Simulation summary

crystal, space group, system, functional, remark, top optical phonon [cm⁻¹], observed
orthorhombic Cd2HgZnSe3S, "Pmm2, orthorhombic", (001)-plane biaxial strain: +2.4%, Stillinger-Weber (force field), without LO-TO splitting, 403, -
rhombohedral Cs4STe, "R-3m, rhombohedral", -, PET-OMat-S (machine-learned potential), without LO-TO splitting, 134, -
tetragonal V3Ta5, "P4/mmm, tetragonal", -, GGA-PBEsol, without LO-TO splitting, 229, -
trigonal CsTiO6I, "P312, trigonal", (0001)-plane biaxial strain: -2%, GGA-PBEsol, without LO-TO splitting, 683, -
rhombohedral Sn3SbO4F3, "R3, rhombohedral", -, GGA-PBEsol, without LO-TO splitting, 730, -
trigonal FrK2F3, "P-3m1, trigonal", uniaxially strained by +2.4% along [0001], r²SCAN, without LO-TO splitting, 272, -
orthorhombic nickel monosilicide, "Pnma, orthorhombic", uniaxially strained by +2% along [100], GGA-PBEsol, without LO-TO splitting, 414, "NiSi (Pnma): highest zone-centre phonon 398 cm⁻¹ (film, Raman scattering at room temperature)"
rhombohedral manganese fluorotitanate, "R-3, rhombohedral", -, PET-OMat-S (machine-learned potential), without LO-TO splitting, 616, -
monoclinic RbK3Zn2As2H2, "Pm, monoclinic", "-3.6% strain along the [001] axis, no transverse cell relaxation", r²SCAN, without LO-TO splitting, 1319, -
Y3SbTe2, P-3m1, -, PET-OMat-S (machine-learned potential), without LO-TO splitting, 171, -
Rb4AuBr3, Cmmm, -, GGA-PBEsol, without LO-TO splitting, 91, -
trigonal SrRu2O6, "P-31m, trigonal", (10-10)-plane biaxial strain: +0.8%, GAM, without LO-TO splitting, 613, "unstrained SrRu2O6 (layered hexagonal, Ru honeycomb, P-31m): highest zone-centre phonon 632.5 cm⁻¹ (powder, 300 K, polarized Raman)"
hexagonal titanium disulphide, "P6_3mc, hexagonal", -, r2SCAN+D3(BJ), without LO-TO splitting, 403, -
post-perovskite magnesium metagermanate, -, (100)-plane biaxial strain: +1%, r²SCAN, without LO-TO splitting, 729, "unstrained MgGeO3 (R-3): highest zone-centre phonon 719 cm⁻¹ (powder, 293 K, Raman spectroscopy)"
chalcopyrite-type zinc tin diphosphide, -, -, HSE06, without LO-TO splitting, 361, -
trigonal Co2Zn2Ge, "P-3m1, trigonal", uniaxially strained by -0.8% along [11-20], GGA-PBEsol, without LO-TO splitting, 302, -
CsYBiH, P3m1, on the lattice of CsInBiH, GGA-PBEsol, without LO-TO splitting, 1285, -
orthorhombic Hf2Sn, "Cmmm, orthorhombic", (100)-plane biaxial strain: +2%, PET-OMat-S (machine-learned potential), without LO-TO splitting, 163, -
Al3PAsSb, Cm, -, PET-OMat-S (machine-learned potential), without LO-TO splitting, 403, -
rhombohedral Mn5SSe3Te, "R3m, rhombohedral", in the Zn5SSe3Te lattice, SevenNet-l3i5 (machine-learned potential), without LO-TO splitting, 296, -
triclinic WRu2, "P-1, triclinic", -, HISS, without LO-TO splitting, 253, -
tetragonal Cu2GaBS4, "I-42m, tetragonal", -, r²SCAN, without LO-TO splitting, 636, -
In2Ga3N2As3, Imm2, -, MACE-MPA-0 (machine-learned potential), doubtful: it relaxed to a cell whose proportions differ from the given one's by over 8%; without LO-TO splitting, 411, -
AuZn4, I4/mmm, -, GGA-PBEsol, without LO-TO splitting, 192, -